Crystal, Symmetry, System, Method, Volume [Å³ per atom], measured
GeTaO4, "Cmcm, No. 63", -, DFT (r2SCAN), 13.3, -
LaGeP2, "P-1, No. 2", -, r²SCAN+rVV10, 22.1, -
TiW2O7, "C2/c, No. 15", -, HSE06+D3, 11.0, -
InCrBr7, "P-1, No. 2", -, r²SCAN+U+rVV10, 29.6, -
SrYO2, P2/m, -, DFT (r2SCAN), 18.4, -
Zr5FeAu2, "Fmmm, No. 69", -, DFT (r2SCAN), 20.1, -
Si2CO6, "Ima2, No. 46", -, r²SCAN+rVV10, 12.3, -
Y2ScNi2Bi5, "P-4m2, No. 115", -, r²SCAN+rVV10, 24.6, -
ZrMo2O7, "P21, No. 4", -, r²SCAN+rVV10, 11.8, -
Eu2Y2Se5, "Pbam, No. 55", -, DFT (r2SCAN), 28.1, -
Y5Si2, "C2/m, No. 12", -, DFT (r2SCAN), 27.2, -
V5Tc5O24, "P1, No. 1", -, hybrid DFT (HSE06), 16.3, -
Nb2V4CrMnSiB4, "P4/mcc, No. 124", -, DFT (r2SCAN), 11.0, -
ScTi3Mn8, "R3m, No. 160", -, DFT (PBEsol), 12.5, -
spinel cobalt chromite, -, -, r²SCAN+U, 10.4, volume = 10.34 Å³/atom (diffraction)
Y2TiAl, P3, -, DFT (r2SCAN), 24.3, -
P4Se2S8, "I41/amd, No. 141", -, DFT (r2SCAN), 29.9, -
hexagonal delafossite YCuO2, -, -, DFT (r2SCAN), 15.3, -
Mg3In2N4, "Pna21, No. 33", no spin, DFT (r2SCAN), 13.9, -
Na2Ba5Sr10Si32, P1, -, DFT (r2SCAN), 26.8, -
lithium perrhenate, "P63mc, No. 186", -, DFT (r2SCAN), 25.0, LiReO4 (P-1): volume = 14.47 Å³/atom (diffraction)
NiZrWN4, "Pnma, No. 62", -, DFT (r2SCAN), 12.4, -
Hf2Cr, "P4/nmm, No. 129", -, r²SCAN+rVV10, 20.4, -
Pt4Ge, P4/mmm, -, DFT (r2SCAN), 15.8, -
silica, "C2/m, No. 12", -, DFT (r2SCAN), 14.5, "SiO2 (P3221): volume = 12.58 Å³/atom (298 K, diffraction)"
SrCoO2F, "Pnma, No. 62", -, r²SCAN+U, 12.7, -
LiTmTa5, P63/mmc, -, DFT (r2SCAN), 18.7, -
PdAu2, Immm, -, DFT (r2SCAN), 16.6, -
SrScO, "Cmcm, No. 63", -, DFT (r2SCAN), 26.6, -
WBi3, "R-3m, No. 166", -, r²SCAN+rVV10, 28.2, -
Sc2S3, Pbcn, -, r²SCAN+rVV10, 20.4, -
Cu2VO3, P-3, -, r²SCAN+U, 10.2, -